Computed values

[r2SCAN] SnSi2CGe2 (P3m1), boron substitutional on silicon (next to 1 C), doped with 25% boron, biaxially strained by -2% in the ordered crystal's own (0001) plane (remark: doubtful): M_tot per cell = 0.347 μB, maximum spin magnetic moment on a single atom = 0.062 μB
[non-SCC DFTB+LJ (tight binding)] BN (P-6m2), sheet, 1 layer: calculated E_g = 3.93 eV [expt.: BN (P-6m2): optical gap 5.83 eV (film, 1 layer, UV-vis absorption)]
[PBEsol] ferroferric oxide (Fe3O4) (I41/amd) (remark: not the ground state): density of states within about 0.4 eV of the Fermi energy = 0.872 states/eV per atom, near-E_F spin polarization = -92.62 %, maximum spin magnetic moment on a single atom = 3.358 μB [expt.: Fe3O4 (Fd-3m): ordered moment 3.6 μB (single crystal, for Fe, 298 K, B (octahedral) site, possibly 1.2% Ti, room temperature uncertain)]
[PBE] AgCuAl (Imm2), (010) slab, t_film = 4.8 Å (remark: doubtful: it includes the strain energy of another functional's geometry): specific surface energy = 1.42 J m⁻²
[r2SCAN] Ta2NbSi6 (C222), (001) surface, 19.8 Å film (remark: doubtful: it includes the strain energy of another functional's geometry): specific surface energy = 2.56 J m⁻²
[PBE0@PBE] Hf2ZrMoO8 (Amm2), neutral oxygen monovacancy (site 3 of 6), supercell of 24 atoms (remark: doubtful): calculated maximum gap around the Fermi energy = 2.850 eV
[PBEsol] Sn4S5Se3 (Cm), neutral Se vacancy (site 2 of 2), 24-atom cell (remark: doubtful): M_tot per cell = 0.115 μB, maximum spin magnetic moment on a single atom = 0.020 μB
[LDA] NbW2Si6 (C2/m) (remark: doubtful: it includes the strain energy of another functional's geometry): ΔE_f = -0.47 eV per atom
[PBEsol] CsRbCl2 (P4/mmm), (110) slab, t_film = 13.5 Å: avg. NN distance r_NN = 3.301 Å, height difference between the highest and lowest nuclei in the film = 10.32 Å, shortest interatomic distance = 3.233 Å
[SevenNet-0 (machine-learned potential)] Ni2GaAl2 (P3m1): ΔE_f = -0.56 eV per atom
[PBEsol] TiTa2 (P-3m1): density of states within about 0.2 eV of the Fermi energy = 1.597 states/eV per atom
[PBE+D3] In2GaSe2S (Cm), two-dimensional (2D) nanosheet, number of layers: 1: calculated E_g = 1.60 eV